Within PBE, TiNbGe4 (F222) (at 5 GPa) is found to have a calculated band gap of 0.00 eV.
In experiments on MgO3Si (enstatite, Pbca), the band gap is 8.8 eV (300 K, normal-incidence specular reflectance). Within HSE06@PBE, MgO$_{3}$Si (No. 12) is found to have a calculated band gap of 6.56 eV.
CN$_{4}$Ti$_{5}$ (No. 12) (-3% equibiaxial strain in (001)) was studied in LDA, where its calculated band gap equals 0.00 eV.
NbW$_{2}$ (No. 139) was studied in revPBE, where its calculated band gap equals 0.00 eV.
Experiment gives Zn (P63/mmc) at ambient pressure a band gap of 0 eV (a metal, no gap). Within vdW-DF-cx, hexagonal close-packed Zn (under an applied pressure of 6 GPa) is found to have a calculated band gap of 0.00 eV.
Measurements on In0.5Ga0.5N (alloy, wurtzite, P63mc) find a band gap of 1.75 eV (film, 295 K, optical absorption). GaInN$_{2}$ (No. 156) was studied in GW (G0W0 from PBE), where its calculated band gap equals 0.97 eV.
Within LDA, Ge8Si7C (Cm) (-2.4% uniaxial strain along [001], other dimensions held) is found to have a calculated band gap of 0.00 eV.
Fe7Ge4 (P-6m2) (+0.5% biaxial strain in the (11-20) plane) was studied in PBE, where its calculated band gap equals 0.00 eV.
Experimentally, SZn (sphalerite, F-43m) has a band gap of 3.6 eV. Within B3LYP, 15R-SZn is found to have a calculated band gap of 3.78 eV.
As$_{2}$GaIn$_{2}$N (No. 156) was studied in HSE06+D3(BJ), where its calculated band gap equals 0.00 eV.
Within LAK, O$_{3}$PbZr (No. 99) is found to have a calculated band gap of 2.78 eV.
GeN$_{4}$SiTi (No. 6) was studied in r2SCAN, where its calculated band gap equals 2.23 eV.
Within PBE0, BiMgRb (No. 129) is found to have a calculated band gap of 1.52 eV.
In experiments on unstrained GaN (2H, P63mc), the band gap is 3.39 eV (direct). GaN (-1% equibiaxial strain in (0001)) was studied in HSE06@PBE, where its calculated band gap equals 3.28 eV.
Al$_{2}$HfMgO$_{6}$ (No. 155) was studied in HSE06, where its calculated band gap equals 5.45 eV.
Ba$_{2}$CaMoO$_{6}$ (No. 87) was studied in HSE06, where its calculated band gap equals 3.48 eV.
Experiment gives GeS0.25Se0.75 (alloy, Pnma) a band gap of 1.27 eV (nanostructure, diffuse reflectance). Ge4SSe3 (Pm) (+2% biaxial strain in the (001) plane, other dimensions held) was studied in LDA, where its calculated band gap equals 0.92 eV.
AlAs$_{6}$Ga$_{4}$In (No. 156) was studied in r²SCANh, where its calculated band gap equals 1.05 eV.
As measured, unstrained SnS2 (P-3m1) has a band gap of 2.29 eV (300 K, piezoreflectance). Within LDA, SnS2 (I4/m) (+1.5% uniaxial strain along [001]) (remark: doubtful: the gap is so narrow that the bands may be crossed or inverted) is found to have a calculated band gap of 0.08 eV.
Within optB88-vdW, CN$_{7}$Nb$_{8}$ (No. 12) (uniaxially strained by -0.5% along [100]) is found to have a calculated band gap of 0.00 eV.
In experiments on InN (phase not stated), the band gap is 0.7 eV (298 K, low doping, approximate). B1 InN was studied in rSCAN, where its calculated band gap equals 0.45 eV.
Within GW (G0W0 from PBE), AlAs$_{2}$Ga$_{2}$P (No. 119) (-2.4% equibiaxial strain in (100)) is found to have a calculated band gap of 1.54 eV.
Within BLYP, tetragonal O$_{3}$PbTi (No. 99) is found to have a calculated band gap of 2.14 eV.
Within r²SCAN+rVV10, Ge$_{2}$Sc$_{2}$Te$_{5}$ (No. 164) (-0.5% equibiaxial strain in (11$\bar{2}$0)) is found to have a calculated band gap of 0.74 eV.